| Crystal | Symmetry | Case | experiment | Theory | Remark | Mean atomic volume [Å³ per atom] |
|---|---|---|---|---|---|---|
| In<sub>8</sub>Sn<sub>3</sub> | No. 12 | - | - | r²SCAN | - | 26.6 |
| Y<sub>2</sub>PbC | No. 194 | - | - | HSE | - | 22.8 |
| chalcopyrite cadmium silicon diarsenide | - | at 1 GPa | - | GGA-PBEsol | - | 23.4 |
| MgPd<sub>4</sub>Zn<sub>2</sub>Ga | No. 65 | at 8 GPa | - | r²SCAN | - | 13.8 |
| Nb<sub>3</sub>MoAl<sub>4</sub> | No. 42 | - | - | SevenNet-0 (machine-learned potential) | - | 16.6 |
| cubic monocalcium silicate perovskite | - | at 3 GPa | CaSiO3 (P-1) at ambient pressure: volume = 12.18 Å³/atom (diffraction) | HSE | - | 9.0 |
| lead(II) zirconate (PbZrO<sub>3</sub>) | No. 148 | +1.5% uniaxial strain along [0001] | unstrained PbZrO3 (Pbam): volume = 14.25 Å³/atom (300 K, diffraction) | GGA-PBEsol | doubtful: it relaxed to a cell whose proportions differ from the given one's by over 8% | 16.3 |
| La<sub>2</sub>Pd<sub>4</sub>GaAl<sub>3</sub> | No. 115 | - | - | PET-OMat-S (machine-learned potential) | - | 20.0 |